Simulation summary

crystal	symmetry	case	experiment	method	result
CaAgSeBr	R-3m	cell parameters taken from CaAgSeI	-	r2SCAN+D3(BJ)	lowest optical phonon at the zone centre (negative if imaginary) 31.23 cm⁻¹
Nb2RuNi	P4/mmm	on the lattice of W2RuNi	-	PET-OMat-S (machine-learned potential)	lowest optical phonon at the zone centre (negative if imaginary) 120.8 cm⁻¹
Au-In compound AuIn₂	Fm-3m	-0.8% uniaxial strain parallel to [111]	-	HISS	lowest optical phonon at the zone centre (negative if imaginary) 115.8 cm⁻¹
alpha-SnS	Pnma	(100)-plane biaxial strain: -1%	unstrained SnS (Pnma): thermal conductivity 1.23 W/(m K) (polycrystal, 295 K, less the electrons' part, laser flash)	DFT-r2SCAN	lowest optical phonon at the zone centre (negative if imaginary) 36.92 cm⁻¹; mean lattice thermal conductivity at 300 K 2.753 W/(m K); mean lattice thermal conductivity at 300 K with a single isotope of each element 2.828 W/(m K)
scandium aluminum nitride Sc₂AlN₃	I4/mmm	+2.25% strain along [001], no Poisson relaxation	-	PET-MAD-S 1.6 (machine-learned potential)	lowest optical phonon at the zone centre (negative if imaginary) 82.73 cm⁻¹
magnesium beryllium telluride Mg₂BeTe₃	Cc	-	-	DFT-PBEsol	lowest optical phonon at the zone centre (negative if imaginary) 44.53 cm⁻¹
Sc-Sn compound Sc₃Sn	P6₃/mmc	-	-	DFT-r2SCAN	lowest optical phonon at the zone centre (negative if imaginary) 106.8 cm⁻¹
magnesium lead tin sulfide MgPb₃SnS₅	R3m	-2.4% uniaxial strain parallel to [0001]	-	DFT-r2SCAN	lowest optical phonon at the zone centre (negative if imaginary) 31.27 cm⁻¹